pyrite FeS2 in Pa-3
functional: PBE
Hill-averaged shear modulus GH: 136.5 GPa
Young's modulus E in the Hill approximation: 317.6 GPa
single-crystal elastic constant C11: 399.6 GPa
single-crystal elastic constant C12: 35.82 GPa
single-crystal elastic constant C44: 112.5 GPa
measured: shear modulus = 125.7 GPa (295 K, Voigt-Reuss-Hill average of measured elastic constants), Young's modulus = 299.9 GPa (pyrite), C11 = 379.4 GPa (pyrite, single crystal, 298 K), C12 = 31 GPa (pyrite, single crystal, 298 K), C44 = 105.2 GPa (pyrite, single crystal, 298 K)

NbW3S3Se5 in No. 6, +2.4% biaxial strain in the (001) plane
functional: PBE+D3(BJ)
unit-cell parameter a: 5.797 Å
unit cell dimension b: 3.349 Å
c: 12.37 Å
crystallographic density Dx: 7.850 g/cc
mean distance to the closest neighbouring atom: 2.478 Å
shortest Nb nearest-neighbour distance: 2.450 Å

MoS2, ultrathin sheet, +3% uniaxial strain along a shortest lattice vector
functional: PET-OMat-S (machine-learned potential)
lowest zone-centre optic mode frequency (negative when imaginary): 271.6 1/cm

fct FePt, at 5 GPa
functional: vdW-DF2
DOS within ~0.2 eV of EF: 0.627 states/eV per atom
avg. Fermi velocity vF: 5.286 10⁵ m/s
electron spin polarization in an energy window around EF: -41.97 %
largest on-site spin moment: 2.927 μB
measured: FePt (P4/mmm): ordered moment = 2.8 μB (for Fe, by neutron diffraction, on a bulk sample)

ordered V3Sn0.5Ge0.5 in No. 200, +3% biaxial strain in the (001) plane, other dimensions held
functional: PBE
DOS within ~0.2 eV of EF: 1.412 states/eV per atom
elastic strain energy: 27.46 meV per atom
average in-plane normal stress (+ tensile, − compressive): 9.959 GPa

HfPtS4 in P2/m, +1.6% uniaxial strain along [001]
functional: rev-vdW-DF2
remark: doubtful
reciprocal of the direction-averaged inverse hole effective mass: 0.648 m0

HfSnSe4, ultrathin sheet
functional: PBEsol
unit-cell parameter a: 3.707 Å
unit cell dimension b: 6.639 Å
mean distance to the closest neighbouring atom: 2.675 Å
geometric thickness (center to center of the outermost atoms): 3.181 Å
shortest Hf nearest-neighbour distance: 2.662 Å
maximum first-shell Hf–neighbour separation r_max: 2.684 Å

Al2NP in No. 187
functional: rVV10
Hill-averaged shear modulus GH: 17.45 GPa
Young's modulus E in the Hill approximation: 47.83 GPa
single-crystal elastic constant C11: 195.7 GPa
single-crystal elastic constant C12: 169.7 GPa
single-crystal elastic constant C13: 22.13 GPa
single-crystal elastic constant C33: 28.93 GPa

S in No. 154, at 4.5 GPa
functional: PBE+D3(BJ)
low-frequency dielectric constant: 11.0
measured: S (Fddd) at ambient pressure: static permittivity = 3.9 (293 K)

In2AlN3 in No. 156
functional: PBEsol
elastic Debye temperature θD: 454.3 K

SbFeO2F2 in No. 15, +2% biaxial strain in the (100) plane
functional: r²SCAN
largest on-site spin moment: 4.163 μB
elastic strain energy: 3.742 meV per atom
average in-plane normal stress (+ tensile, − compressive): 2.672 GPa

MgS in No. 186, at 4.5 GPa
functional: r²SCAN
calculated Eg^dir: 4.522 eV